Crystal & Space group & System & measured & Method & Remark & Result \\
\hline
epsilon-indium monoselenide & No. 187 & nanosheet, 1-layer-thick film & - & rSCAN & - & hole mass (harmonic mean over directions) 3.456 m_e \\
rhombohedral antimony & No. 166 & neutral point defect N(i), 32-atom host supercell, chemical potentials taken from the elemental phases & - & PBEsol & - & formation energy 2.09 eV \\
zinc orthostannate(010) surface & No. 55 & 4.9 Å thick film & - & SevenNet-l3i5 (machine-learned potential) & - & surface energy 0.38 J/m2 \\
Pb1 S1 Se1 Sn1 & No. 119 & - & - & PBEsol & doubtful: the cell and its end members may not have kept one structure & energy of mixing from SnPbSe2 and SnPbS2 in the P4/mmm structure 8.433 meV/atom \\
N8 Ta1 W7 & No. 6 & - & - & r²SCAN+D3(BJ)-ATM & - & density of states within about 0.4 eV of the Fermi level 0.460 states/eV per atom \\
Cd8Se3STe4 & P3m1 & - & - & SevenNet-0 (machine-learned potential) & - & volume 32.6 Å³/atom \\
Se1 Ta2 & No. 129 & neutral point defect V(Se), 24 atoms/cell & - & r²SCAN+D3(BJ) & - & density of states within about 0.4 eV of the Fermi level 0.516 states/eV per atom \\
Al2 Ga1 Sb3(010) surface & No. 44 & 19.8 Å thick film & - & TPSS & - & electron affinity 4.05 eV \\
In2Si2O7 & C2/m & - & volume 11.89 Å³/atom (300 K, diffraction) & PBEsol & - & volume 12.1 Å³/atom \\
CSi3 & P3m1 & (11-20) surface, 6.7 Å film & - & PBEsol & - & ionization energy 4.74 eV \\
Ni2In3 & P-3m1 & (0001) surface, 15.9 Å film & - & WC & - & density of states within about 0.2 eV of the Fermi level 0.364 states/eV per atom \\
indium & No. 217 & point defect Mg(In) (site 1 of 4), 1 in every 29 substituted & - & PBE & - & lattice constant a 11.71 Å; mean distance from the doped site to its 16 nearest neighbours 3.625 Å; change in volume per atom -0.744 % \\
Zn2NCl & P3m1 & neutral Zn vacancy (3-fold site), under +2% of biaxial strain in the (0001) plane (on the ordered crystal's own axes), 36-atom cell & - & PBE+D3(BJ) & - & net spin moment of the cell 1.999 μB; largest spin moment on one atom 0.327 μB \\
Cr2 Mo3 N6 Ti1 & No. 162 & - & - & PBEsol & - & net magnetic moment 0.15 μB/atom \\
ordered In0.5Ga0.25Al0.25P & No. 8 & neutral point defect P(Ga) (site 1 of 2), 32 atoms/cell & - & r²SCAN+rVV10 & - & calculated gap between filled and empty levels 0.000 eV \\
Cr1 Se2 Ti1 & No. 164 & - & - & PET-OMat-S (machine-learned potential) & - & volume 17.9 Å³/atom \\
Bi1 I6 Sb1 & No. 149 & nanosheet, 3 monolayers & - & r²SCAN+D3(BJ) & - & electron affinity 3.99 eV \\
C14 Laves phase YRe2(10-10) surface & - & 4.7 Å thick film & - & PBE & - & density of states within about 0.2 eV of the Fermi level 0.944 states/eV per atom \\
Mo1 Nb1 S3 Se1 & No. 156 & - & - & r²SCAN+D3(BJ) & - & lattice constant a 3.282 Å; lattice constant c 24.72 Å \\
nickel monoaluminide(100) surface & No. 12 & 5.3 Å thick film & NiAl (Pm-3m): work function 4.8 eV (single crystal, (110) face) & vdW-DF-C09 & - & work function 4.31 eV \\
C1 N1 Ta1 Ti1 & No. 160 & point defect O(N), O doping level: 14.3% & - & PBEsol & doubtful: the average over energy may be far from the value at the Fermi level itself, and can even change the other way & density of states within about 0.4 eV of the Fermi level 0.338 states/eV per atom \\
orthorhombic GeS & Pnma & sheet, 2 layers & - & LDA & - & cleavage energy 0.59 J/m2 \\
Co2Cu & I4/mmm & - & - & SevenNet-l3i5 (machine-learned potential) & - & elastic constant C44 113.9 GPa; Poisson's ratio (Hill average) 0.342; longitudinal speed of sound in a polycrystal 5.657 km/s; transverse speed of sound in a polycrystal 2.771 km/s; elastic Debye temperature 411.6 K \\
Ag3 Cu1 Sn2(010) surface & No. 71 & 4.2 Å thick film & - & r²SCAN & doubtful & density of states within about 0.2 eV of the Fermi level 0.322 states/eV per atom \\